DFT results

Er7C2NI12 (P-1, no. 2); r²SCAN+rVV10; volume per atom: 33.3 A^3/atom [lab value: volume 33.56 Å³/atom (diffraction)]
RbNdCr2O8 (P-3m1, no. 164); r²SCAN; volume per atom: 19.4 A^3/atom
NaInMo2O8 (P-1, no. 2); r²SCAN; volume per atom: 15.7 A^3/atom [lab value: volume 15.82 Å³/atom (diffraction)]
TaNb8 (I4/mmm, no. 139); r²SCAN; volume per atom: 18.0 A^3/atom
Ca3Cu4Ga4 (I-43m); r²SCAN; volume per atom: 19.0 A^3/atom
Mo12NiAl3 (Pmmm, no. 47); r²SCAN; volume per atom: 14.9 A^3/atom
Ba2CaCl6 (Immm, no. 71); r²SCAN+rVV10; volume per atom: 29.7 A^3/atom
ScMgRh4Ga2 (P4/mmm, no. 123); r²SCAN; volume per atom: 14.3 A^3/atom
ScZr3Pd12 (P4/mmm, no. 123); r²SCAN; volume per atom: 15.9 A^3/atom
Cs2InPu3O12 (C2/m); r²SCAN+U; volume per atom: 18.3 A^3/atom
CsRbRuO4 (P21/m, no. 11); r²SCAN; volume per atom: 21.0 A^3/atom
Mg2Al (Cmcm); r²SCAN; volume per atom: 20.1 A^3/atom
ZrTi2SnC (P4/mmm); r²SCAN; volume per atom: 16.6 A^3/atom
Sr2CuTiS5 (Cmc21); r²SCAN; volume per atom: 21.5 A^3/atom
CdFeCl4 (I-4, no. 82); r²SCAN+U+rVV10; volume per atom: 26.8 A^3/atom
Sr3PtIn (C2/m, no. 12); r²SCAN; volume per atom: 35.5 A^3/atom